Compound	Symmetry	System	Theory	Remark	Result	lab value
Fe	Im-3m	+0.8% biaxial strain in the (001) plane	WC	-	magnetic moment per atom 2.03 μB/atom	unstrained Fe (bcc, Im-3m): saturation moment per atom 2.2 μB (0 K)
Ga3B3N5As	P3m1	+1.5% biaxial strain in the (0001) plane	rev-vdW-DF2	-	volume per atom 10.4 Å³ per atom	-
InGa3Se2S2	P3m1	+1% biaxial strain in the (0001) plane	DFT (LDA)	-	m$_e$* 0.11 m₀	-
ZnLa	Pm$\bar{3}$m, #221	-	DFT-PBE	-	volume per atom 26.6 Å³ per atom	volume 26.37 Å³/atom (diffraction)
Sn$_3$N$_4$	I$\bar{4}$3d, #220	-	HSE06@PBE	-	calculated VBM–CBM gap 1.05 eV	Sn3N4 (γ, spinel, Fd-3m): band gap 1.55 eV
Zr$_3$HfO$_8$	P$\bar{4}$m2, #115	-	HSE06@PBE	-	calculated VBM–CBM gap 6.14 eV	-
PtTaS$_2$Se$_2$	C2/m, #12	-	PBE+D3(BJ)	-	calculated VBM–CBM gap 0.00 eV	-
orthorhombic GeS	-	-	LDA (VWN)	-	calculated VBM–CBM gap 0.99 eV	band gap 1.8 eV (orthorhombic)
rock-salt HfC	Fm$\bar{3}$m, #225	+0.5% [001] uniaxial strain	DFT-PBEsol	-	minimum optical phonon frequency ω$_{min}$ at the Γ point (imaginary modes negative) 440.6 cm⁻¹	-
Co$_5$Ru$_3$	Pmm2, #25	ε$_{biax}$ = -1.5% in the (010) plane	MACE-MPA-0 (machine-learned potential)	-	E$_{strained}$ − E$_{unstrained}$ 7.811 meV per atom; average of the two in-plane principal stresses (tension taken as positive) -6.972 GPa	-
InLiO	C2/m	-	SevenNet-0 (machine-learned potential)	-	bulk modulus 52 GPa	-
praseodymium cuprate	I4/mmm	-	DFT (r2SCAN)	4f moments left out	density of electronic states g(E) within roughly 0.2 eV on either side of the Fermi level 0.104 states/eV per atom; largest atomic spin magnetic moment 0.043 μB	ordered moment 0.4 μB (for Cu, neutron scattering)
Zn$_2$SeTe	P$\bar{4}$m2, #115	ε$_{biax}$ = -0.5% in the (100) plane	Stillinger-Weber (force field)	-	volume per atom 25.5 Å³ per atom	-
Y2ScAlN4	P2/m	at 6 GPa	DFT-PBE	-	volume per atom 12.1 Å³ per atom	-
Pb$_2$CGe	Cm, #8	-	PET-MAD-S 1.6 (machine-learned potential)	-	volume per atom 24.5 Å³ per atom	-
AgI	F-43m	started as I-4m2	SCAN	-	volume per atom 35.3 Å³ per atom	volume 34.31 Å³/atom (diffraction)
RuHfPb$_2$O$_6$	I4mm, #107	-	DFT-PBEsol	-	volumetric mass density 10.05 g cm⁻³; mean nearest-neighbor separation 2.106 Å; lattice parameter a 5.697 Å; unit cell dimension c 8.045 Å; ⟨d$_{NN}$⟩ (Ru site, 6-fold coordination) 1.963 Å	-
Al$_2$PBi	R$\bar{3}$m, #166	ε$_{biax}$ = -2.4% in the (0001) plane	PET-MAD-S 1.6 (machine-learned potential)	-	E$_{strained}$ − E$_{unstrained}$ 12.57 meV per atom; average of the two in-plane principal stresses (tension taken as positive) -4.184 GPa	-
SnTaSe$_4$	-	two-dimensional structure	DFT (r2SCAN)	-	work function 5.43 eV	-
CdI2-type HfS$_2$	-	[1$\bar{1}$00]–[11$\bar{2}$0] shear strain: +1.12%	optB88-vdW	-	minimum optical phonon frequency ω$_{min}$ at the Γ point (imaginary modes negative) 135.7 cm⁻¹	-
Nb$_2$CSi	R$\bar{3}$m, #166	-	vdW-DF-cx	-	density of electronic states g(E) within roughly 0.2 eV on either side of the Fermi level 0.644 states/eV per atom; mean Fermi speed 4.431 10⁵ m/s	-
Co3Pd	P-6m2	-	DFT (r2SCAN)	-	density of electronic states g(E) within roughly 0.2 eV on either side of the Fermi level 0.782 states/eV per atom; mean Fermi speed 3.624 10⁵ m/s; near-E$_F$ spin polarization -66.18 %; largest atomic spin magnetic moment 1.931 μB	-
Ga$_8$P$_7$As	R3, #146	ε$_{biax}$ = +1% in the (0001) plane	DFT-PBEsol	-	E$_{strained}$ − E$_{unstrained}$ 1.780 meV per atom; average of the two in-plane principal stresses (tension taken as positive) 1.663 GPa	-
tetragonal ZrOS	P4/nmm	+2% uniaxial strain along [110]	GW (G₀W₀@PBE)	-	calculated VBM–CBM gap 1.58 eV	-
Zr$_2$ScKO$_6$	Pmm2, #25	-	DFT-PBE	-	formation energy from the elements -3.05 eV atom⁻¹	-
RhTe$_2$	Pnnm, #58	+1% [010] uniaxial strain	PBEsol+SOC	doubtful: the average over energy may be far from the value at the Fermi level itself, and can even change the other way	density of electronic states g(E) within roughly 0.2 eV on either side of the Fermi level 0.758 states/eV per atom	-
antifluorite Li$_2$Te	-	at 1.5 gigapascals	r2SCAN+D3(BJ)	-	hole conductivity effective mass (directional harmonic mean) 0.470 m₀	-
Cu$_2$ZnCa$_3$O$_6$	P2/m, #10	at the lattice parameters of Ca$_3$CdCu$_2$O$_6$	DFT (LDA)	-	density of electronic states g(E) within roughly 0.4 eV on either side of the Fermi level 0.157 states/eV per atom	-
Cu2O	Pn-3m	-1.2% biaxial strain in the (001) plane	rigid-ion Morse (force field)	-	E$_{strained}$ − E$_{unstrained}$ -0.285 meV per atom; average of the two in-plane principal stresses (tension taken as positive) 0.283 GPa	-
GeS2	P42/nmc	-4.5% biaxial strain in the (001) plane, other dimensions held	DFT (LDA)	-	E$_{strained}$ − E$_{unstrained}$ 45.25 meV per atom; average of the two in-plane principal stresses (tension taken as positive) -8.534 GPa	-
ZrHf$_2$CN	R3m, #160	ε$_{biax}$ = -0.5% in the (0001) plane	DFT (r2SCAN)	-	relative change in the (0001) interplanar spacing 0.236 %	-
TiZrHf$_2$O$_8$	Pmm2, #25	at 4.5 gigapascals	DFT-PBEsol	-	lattice parameter a 3.504 Å; b 7.014 Å; unit cell dimension c 5.099 Å; volumetric mass density 8.269 g cm⁻³; mean nearest-neighbor separation 1.996 Å; minimum first-shell distance around O 1.926 Å	-